Simulation summary

Compound & Symmetry & Case & experimental value & Method & Result \\
\hline
CsBaSb & P-62m & - & - & r²SCAN & atomic volume 47.8 Å³/atom \\
Co2B & I4/mcm & - & ordered moment = 0.76 μB (tetragonal I4/mcm, for Co, magnetization) & r²SCAN & maximum atomic magnetic moment μ_max 1.43 μB; spin polarization ratio at the Fermi energy (absolute value) 46 %; lowest energy among non-FM spin configurations, referenced to FM 46 meV per magnetic atom \\
Na4NbO4 & I-42m & - & - & r²SCAN, for the best-conducting or the mean polarisation & threshold energy for interband transitions to give ε″ = 1 (most conductive or averaged polarisation) 0.57 eV; lowest plasmon energy for the most conductive or the average polarisation 2.04 eV \\
Hg9Al2Ge4F24 & P-3 & - & - & r²SCAN+D4 & density 7.60 g/cm^3; energy above the convex hull of competing phases 31 meV atom⁻¹; total DOS at the Fermi energy 0.06 per eV per atom \\
AgSi2P3 & Cc & temperature: 600, bands: hse06, carriers: electrons, doping: 19 & - & phonons at Γ and the response to a field (r²SCAN+rVV10) & static dielectric constant used in AMSET 14.4; effective PO phonon energy ħω_PO 47 meV \\
Ba2CeS4 & Pbam & - & - & r²SCAN+rVV10 & κ_lat along the a axis at 300 K from the phonon Boltzmann equation in r2SCAN 3.04 W/m·K; κ_ph(300 K) parallel to b from the Peierls–Boltzmann equation at the r²SCAN level 3.17 W/m·K; lattice contribution to the c-axis thermal conductivity at 300 K from Boltzmann transport theory at the r2SCAN level 5.12 W/m·K; phonon mean-free-path at a normalised accumulated thermal conductivity of 0.5 at 300 K (Peierls–Boltzmann equation, r²SCAN) 40.8 nm; direction-averaged phonon thermal conductivity of the isotopically pure crystal at 300 K from the Boltzmann transport equation with r2SCAN 3.80 W/m·K; proportion of heat-carrying phonon scattering due to four-phonon interactions in an r2SCAN BTE calculation at 300 K 7.1 % \\
CdBi4 & R-3m & - & - & r²SCAN+rVV10 & density 9.80 g/cm^3; energy above the convex hull of competing phases 70 meV atom⁻¹; atomisation energy per atom 2.23 eV/atom; total DOS at the Fermi energy 0.44 per eV per atom \\
La2NpO4S & P4/mmm & - & - & r²SCAN+U & atomic volume 17.2 Å³/atom \\
Cu3Sn2Sb & P63/mmc & - & - & r²SCAN & atomic volume 18.9 Å³/atom \\
Zr5Mo & C2/m & (111) surface & - & r²SCAN & work function φ 3.07 eV \\
SnGeTeSe & P21/m & temperature: 900, bands: hse06, doping: 19 & - & r²SCAN's bands fitted to HSE06's (with spin-orbit coupling) & bandgap of the input band structure (HSE06 with spin-orbit coupling, negative if the bands overlap) 0.54 eV \\
Mg6SiO8 & Fm-3m & - & - & r²SCAN & shear modulus μ 121 GPa; E-modulus 289 GPa \\
BaAg2GeTe4 & I222 & - & - & Boltzmann transport in two models of scattering (r²SCAN's bands fitted to HSE06's, with spin-orbit coupling) & two-signed S(300 K) 0.0 μV/K \\
TiFeRuSi & P4/nmm & (1 1 3) face, without spin polarization & - & r²SCAN & surface energy 3.02 J m⁻² \\
AlTi2AsO8 & I-42d & (1 1 2) face & - & r²SCAN & surface energy 0.94 J m⁻² \\
ordered ZnTe0.5S0.5 & Pna21 & - & ZnTe0.5S0.5 (alloy): band gap = 2.36 eV & r²SCANh & computed energy gap 2.80 eV \\